Formula & Space group & Case & Functional & Remark & Result & lab value \\
\hline
BAlNP & R3m & silicon substitutional on nitrogen (Si_N), site fraction 1/7 & GGA-PBEsol & - & calculated maximum gap around the Fermi energy 0.803 eV; calculated highest occupied to lowest unoccupied eigenvalue gap 0.000 eV & - \\
HfZrO4 & P-4m2 & - & r2SCAN meta-GGA & - & calculated maximum gap around the Fermi energy 4.853 eV; calculated highest occupied to lowest unoccupied eigenvalue gap 4.853 eV & - \\
cubic GaN & - & - & revPBE & - & calculated maximum gap around the Fermi energy 1.701 eV; calculated highest occupied to lowest unoccupied eigenvalue gap 1.701 eV & band gap 3.3 eV (zincblende, 0 K) \\
GeSi5N8 & I-4 & - & PBE0@PBE & - & calculated maximum gap around the Fermi energy 5.890 eV; calculated highest occupied to lowest unoccupied eigenvalue gap 5.890 eV & - \\
HfSnS2Se2 & P3m1 & indium substitutional on tin (In_Sn), site fraction 1/4 & HSE06 hybrid DFT & doubtful & calculated maximum gap around the Fermi energy 0.986 eV; net spin magnetization integrated over the cell 0.000 Bohr magnetons; highest spin moment of any atom 0.000 Bohr magnetons & - \\
MgCdZn2O4 & Pm & - & r2SCAN meta-GGA & - & calculated maximum gap around the Fermi energy 1.213 eV; calculated highest occupied to lowest unoccupied eigenvalue gap 1.213 eV & - \\
Mo2SSe3 & P3m1 & neutral selenium vacancy (V_Se) (site 1 of 3), 24 atoms per supercell & HSE06@PBE & - & calculated maximum gap around the Fermi energy 0.867 eV; calculated highest occupied to lowest unoccupied eigenvalue gap 0.867 eV & - \\
ScAl3O6 & R3 & neutral aluminum vacancy (V_Al) (site 1 of 3), 40 atoms per supercell & HSE03 & - & calculated maximum gap around the Fermi energy 5.165 eV; calculated highest occupied to lowest unoccupied eigenvalue gap 0.529 eV; net spin magnetization integrated over the cell 3 Bohr magnetons; highest spin moment of any atom 0.524 Bohr magnetons & - \\
SiO2 & P1 & arsenic substitutional on oxygen (As_O) (site 3 of 8), site fraction 1/16 & WC & - & calculated maximum gap around the Fermi energy 2.581 eV; calculated highest occupied to lowest unoccupied eigenvalue gap 1.149 eV & undoped SiO2 (phase not stated): band gap 9.0 eV (indirect) \\
hexagonal lithium iodate & - & substitutional Ti impurity at the I site, substituted fraction x = 1/6 & GGA-PBE & - & calculated maximum gap around the Fermi energy 3.051 eV; calculated highest occupied to lowest unoccupied eigenvalue gap 0.104 eV & undoped LiIO3 (P63): band gap 4.43 eV (experimental indirect gap at room temperature) \\
Ta2O5 & Cmmm & hydrogen substitutional on oxygen (H_O) (site 1 of 3), site fraction 1/20 & GGA-PBEsol & - & calculated maximum gap around the Fermi energy 2.308 eV; calculated highest occupied to lowest unoccupied eigenvalue gap 0.000 eV & undoped Ta2O5 (phase not stated): band gap 4.0 eV (approximate) \\
Al2CO & P-6m2 & - & DFT-LDA & - & calculated maximum gap around the Fermi energy 1.879 eV; calculated highest occupied to lowest unoccupied eigenvalue gap 1.879 eV & - \\
NbOCl3 & P-421m & - & DFT-LDA & - & calculated maximum gap around the Fermi energy 2.741 eV; calculated highest occupied to lowest unoccupied eigenvalue gap 2.741 eV & - \\
In3GaSe4 & P3m1 & sulfur substitutional on selenium (S_Se) (site 3 of 4), site fraction 1/16 & HSE06@PBE & - & calculated maximum gap around the Fermi energy 1.058 eV; calculated highest occupied to lowest unoccupied eigenvalue gap 1.058 eV & - \\
In3GaAl2Sb6 & Cm & - & r2SCAN meta-GGA & - & calculated maximum gap around the Fermi energy 0.532 eV; calculated highest occupied to lowest unoccupied eigenvalue gap 0.532 eV & - \\
GeSb2Se4 & R3m & - & vdW-DF & - & calculated maximum gap around the Fermi energy 0.385 eV; calculated highest occupied to lowest unoccupied eigenvalue gap 0.385 eV & - \\
GaBP2 & R3m & aluminum substitutional on gallium (Al_Ga), site fraction 1/7 & HSE06@PBE & doubtful & calculated maximum gap around the Fermi energy 1.228 eV; calculated highest occupied to lowest unoccupied eigenvalue gap 1.228 eV & - \\
CdZn6O7 & C2/m & - & PBE0+D4 & - & calculated maximum gap around the Fermi energy 2.723 eV; calculated highest occupied to lowest unoccupied eigenvalue gap 2.723 eV & - \\
Cu2ZnSnS4 & I-4 & neutral copper vacancy (V_Cu) (site 1 of 2), 32 atoms per supercell & optB88-vdW & - & calculated maximum gap around the Fermi energy 0.330 eV; calculated highest occupied to lowest unoccupied eigenvalue gap 0.000 eV & - \\
CdZnO2 & P3m1 & neutral oxygen vacancy (V_O) (next to 1 Cd and 3 Zn), 36 atoms per supercell & HSE06@PBE & - & calculated maximum gap around the Fermi energy 1.171 eV; calculated highest occupied to lowest unoccupied eigenvalue gap 1.171 eV & - \\
HfSnS4 & P-3m1 & Al substituting for Hf, 25% Al & DFT-LDA & - & calculated maximum gap around the Fermi energy 0.533 eV; calculated highest occupied to lowest unoccupied eigenvalue gap 0.000 eV & - \\
Cd2ZnTe3 & P3m1 & - & GGA-PBE & - & calculated maximum gap around the Fermi energy 0.617 eV; calculated highest occupied to lowest unoccupied eigenvalue gap 0.617 eV & - \\
In3GaN4 & P3m1 & - & mBJ & - & calculated maximum gap around the Fermi energy 0.933 eV; calculated highest occupied to lowest unoccupied eigenvalue gap 0.933 eV & - \\
Zn5S3Te2 & C2 & neutral zinc vacancy (V_Zn) (site 3 of 3), 40 atoms per supercell & HSEsol & - & calculated maximum gap around the Fermi energy 1.483 eV; calculated highest occupied to lowest unoccupied eigenvalue gap 1.483 eV & - \\